[B1WC] NaKRbSb (space group P-6m2): calculated smallest direct gap = 0.995 eV
[PBEsol+D3(BJ)] dibarium trisilicate (Ba2Si3O8) (space group P2_1): calculated smallest direct gap = 4.710 eV
[hybrid DFT (HSE06)] Cu4Y4Se3STe4 (space group Pm): calculated smallest direct gap = 2.017 eV, hole mass (harmonic mean over directions) = 0.352 m_e
[r2SCANh] Pb4Sr2O4BrCl3 (space group P1), -1% (001) biaxial strain: calculated smallest direct gap = 3.418 eV
[HSE06+D3(BJ)] selenium (Se) (space group C2/c), +1% (001) biaxial strain: calculated smallest direct gap = 1.830 eV; vs expt.: unstrained Se (P3221): smallest direct gap 1.95 eV (at an unstated temperature)
[hybrid DFT (HSE06)] Y2GaInN4 (space group Cmmm) (remark: doubtful: the cell's symmetry or starting geometry may have kept it from a lower structure): calculated smallest direct gap = 1.524 eV
[hybrid DFT (HSE06)] magnesium germanium nitride (MgGeN2) (space group R-3m): calculated smallest direct gap = 4.356 eV, hole mass (harmonic mean over directions) = 0.648 m_e; vs expt.: MgGeN2 (Pna21): band gap 4.28 eV (film, optical transmittance)
[hybrid DFT (HSE06)] Al4Ga2N3P3 (space group Cm), -1% (100) biaxial strain: calculated smallest direct gap = 1.190 eV, energy relative to the unstrained cell = 2.538 meV/atom, mean in-plane stress, positive in tension = -2.632 GPa
[AM05] Ga4AlAsP4 (space group Imm2): calculated smallest direct gap = 1.464 eV
[hybrid DFT (HSE06)] KNaSe (space group Cmme): calculated smallest direct gap = 1.966 eV
[GW (G0W0 from PBEsol)] La2Ba2O5 (space group P2_1/c), -0.75% (001) biaxial strain (remark: doubtful: the step to a band edge, which was taken from another method's bands, may not hold here): calculated smallest direct gap = 5.491 eV
[revM11] Zn2SrRb2S4 (space group C2/m), with the lattice vectors of Rb2CaZn2S4: calculated smallest direct gap = 8.374 eV
[r2SCAN+D3(BJ)] In6S4Se2Te3 (space group Cm), on the lattice of Sb6S4Se2Te3: calculated smallest direct gap = 0.403 eV
[hybrid DFT (HSE06)] ZrSrTeO6 (space group P312): calculated smallest direct gap = 4.714 eV
[evGW@r2SCAN] tetragonal calcium titanate, under uniaxial strain of +1.6% in the [100] direction: calculated smallest direct gap = 4.935 eV; vs expt.: unstrained CaTiO3 (orthorhombic perovskite, Pnma): smallest direct gap 3.5 eV (Gamma-Gamma, approximate)
[TASK] CaSrO2 (space group R-3m): calculated smallest direct gap = 5.253 eV
[GW (G0W0 from HSE06)] C10H6O6 (space group C2/c), at 1.5 GPa: calculated smallest direct gap = 4.855 eV
[r2SCAN+D3(BJ)] GaB3N4 (space group Imm2), at p = 6 GPa: calculated smallest direct gap = 2.388 eV
[LAK] InAl4As4Sb (space group I-4m2), at 8 GPa: calculated smallest direct gap = 1.683 eV
[DFT (LDA)] Ge2SeTe (space group Pmn21), -1.2% biaxial strain in the (010) plane: calculated smallest direct gap = 0.433 eV
[r2SCANh] antimony sulfide (Sb2S3) (space group P2_1/m): calculated smallest direct gap = 1.609 eV, median energy of the optical transitions = 3.555 eV; vs expt.: Sb2S3 (Pnma): smallest direct gap 1.72 eV (single crystal, optical absorption)
[DFT (PBEsol)] PbNa2Ge2Te4 (space group C2/m): calculated smallest direct gap = 0.710 eV
[r2SCAN+D3(BJ)] krypton (Kr) (space group Fm-3m): calculated smallest direct gap = 8.082 eV; vs expt.: Kr (solid, Fm-3m): band gap 11.7 eV
[GW (G0W0 from r2SCAN)] KHBr2 (space group I4/mcm), shear strain of +3% between the [001] and [100] directions: calculated smallest direct gap = 6.962 eV
[hybrid DFT (HSE06)] SnAl4GeTe2 (space group I-4), +2.4% [110] uniaxial strain, lateral dimensions fixed: calculated smallest direct gap = 1.383 eV, hole mass (harmonic mean over directions) = 0.218 m_e, energy relative to the unstrained cell = 4.712 meV/atom, uniaxial stress, positive in tension = 2.139 GPa
[r2SCAN+D3(BJ)] CI3F3Sn (space group C2/m): calculated smallest direct gap = 2.568 eV
[r2SCANh] Al2Si4Se11 (space group P-1): calculated smallest direct gap = 2.633 eV
[r2SCANh] Zn4Pb4S7Se (space group P3m1), with the lattice vectors of Pb4Cd4S7Se: calculated smallest direct gap = 1.380 eV
[hybrid DFT (HSE06)] InGa3BP5 (space group R3m), -0.75% biaxial strain in the (11-20) plane: calculated smallest direct gap = 0.935 eV, energy relative to the unstrained cell = 1.473 meV/atom, mean in-plane stress, positive in tension = -1.440 GPa
[hybrid DFT (HSE06)] ZrCdSi2O7 (space group C2): calculated smallest direct gap = 5.650 eV, median energy of the optical transitions = 12.20 eV
[CAM-B3LYP] Zn3S2Te (space group P6_3mc): calculated smallest direct gap = 3.762 eV
[HSE06+D3(BJ)] titanium disulfide (TiS2) (space group R-3m), at p = 4 GPa (remark: doubtful): calculated smallest direct gap = 1.136 eV